Calculated properties

Calculations on GaAl₃As₂Sb₂ (Pm, #6) with HSE06@PBE yield a calculated band gap of 1.4 eV.
Calculations on Na₂AgPO₄ (I4̄2m, #121) with r2SCAN yield a lattice constant a of 4.867 Å, a lattice constant c of 9.143 Å, a density of 3.816 g/cm³, a mean distance to the nearest neighbour of 1.826 Å and a shortest distance between two atoms of 1.546 Å.
With HSE06, we obtain for Si substituting for Se in Bi2O2Se (I4/mmm) (1 in 5) a calculated widest gap near the Fermi level of 0.438 eV, a calculated gap between filled and empty levels of 0.438 eV and a net spin moment of the cell of 2 μB.
With r2SCAN, we obtain for a neutral missing iridium atom in IrCuAl₆ (P4/mmm, #123) (32-atom simulation cell) a density of states within about 0.4 eV of the Fermi level of 0.346 states/eV per atom.
Calculations on a (112̄0) slab of LaSF (lanthanum sulfofluoride) (P6̄m2, #187) (4.1 Å thick layer) with HSE12s yield a calculated band gap of 2.6 eV. As measured, bulk LaSF (P4/nmm) has a band gap of 2.8 eV (optical absorption edge).
With PBEsol+SOC, we obtain for a gadolinium dopant on an yttrium site in YTaN₂ (P6₃/mmc, #194) (sublattice concentration 1/8) a density of states within about 0.4 eV of the Fermi level of 0.061 states/eV per atom, a net spin moment of the cell of 6.966 μB, a largest spin moment on one atom of 6.665 μB and a largest orbital moment on one atom, in size of 0.042 μB.
Calculations on V2MoB4 (Immm) with r2SCAN yield a density of states within about 0.4 eV of the Fermi level of 0.388 states/eV per atom.
Calculations on neutral antisite antimony on the phosphorus sublattice (site 5 of 5) in In₄Al₄P₅Sb₃ (Pm, #6) (64-atom supercell, referenced to the pure elements) with PET-OMat-S+D3(BJ) (machine-learned potential) yield a formation energy of 0.8 eV.
With PBEsol+DMFT, we obtain for SrCa₂Nb₃O₉ (P3̄m1, #164) a largest lasting moment of a d shell in the paramagnet of 0.160 μB, a largest instantaneous moment of a d shell of 1.496 μB and a mass enhancement of the quasiparticles of 1.200.
With LDA, we obtain for a neutral native magnesium interstitial in Mg₃ZnSn₂O₈ (Imm2, #44) (28-atom supercell, referenced to the pure elements) (remark: doubtful: it includes the strain energy of another functional's geometry) a formation energy of 1.6 eV.
Calculations on a (001) slab of BaIn (Cmcm, #63) (8.2 Å thick layer) with PBEsol yield a work function of 2.7 eV.
With PBEsol, we obtain for Sn substituting for Ga (4-fold site) in Ca2ZnGa3Al4 (P-4m2) (1 in 12) a density of states within about 0.4 eV of the Fermi level of 0.258 states/eV per atom.
Calculations on the (11-20) surface of Pb2CGe (R3m) (6.1 Å film) with PBEsol yield a work function of 3.3 eV.
Calculations on a neutral native tellurium interstitial in Cd₅Zn₂Te₇ (R3m, #160) (42-atom supercell, referenced to the pure elements) with PBEsol yield a formation energy of 1.5 eV.
With M06-SX, we obtain for CdHg₃Zn₆S₁₀ (Pm, #6) (remark: doubtful: it includes the strain energy of another functional's geometry) an energy of mixing from Hg2Zn3S5 and Cd2Zn3S5 in the R3m structure of -0.344 meV/atom.
With LDA, we obtain for a (001) slab of VIr₂ (I4₁/amd, #141) (17.3 Å thick layer) a net magnetic moment of 0.0 μB per atom.
With r2SCAN, we obtain for a ruthenium dopant on a cobalt site (site 3 of 4) in Ir₃Co₄ (R3m, #160) (6.25% Ru substitution) a density of states within about 0.4 eV of the Fermi level of 1.001 states/eV per atom, a spin polarisation near the Fermi level of -33.59 %, a net spin moment of the cell of 31.37 μB and a largest spin moment on one atom of 1.983 μB.
With HSE06, we obtain for SrCaSi₄ (I4̄m2, #119) a density of states within about 0.4 eV of the Fermi level of 0.239 states/eV per atom.
Calculations on LaPtSiGe (Amm2, #38) with PBEsol yield a bulk modulus of 118 GPa.
With HSE06, we obtain for SnGe7Se8 (Pm) a calculated widest gap near the Fermi level of 1.293 eV and a calculated gap between filled and empty levels of 1.293 eV.
Calculations on a (101̄0) slab of Hf₂CrB₆ (P6/mmm, #191) (13.8 Å thick layer) with PBEsol+DMFT yield a calculated band gap of 0.0 eV.
Calculations on Mn8CoNi3Al4 (P-43m) with PBEsol (remark: doubtful) yield a calculated band gap of 0.0 eV.
Calculations on PtAu₅Cu₆ (Immm, #71) with HSE06 yield a density of states within about 0.4 eV of the Fermi level of 0.195 states/eV per atom.
Calculations on a nickel dopant on a cobalt site in UCo₂Ge₂ (I4/mmm, #139) (sublattice concentration 1/10) with PBEsol yield a lattice constant a of 3.959 Å, a lattice constant c of 9.673 Å, a mean distance from the doped site to its 4 nearest neighbours of 2.320 Å and a change in volume per atom of 0.242 %.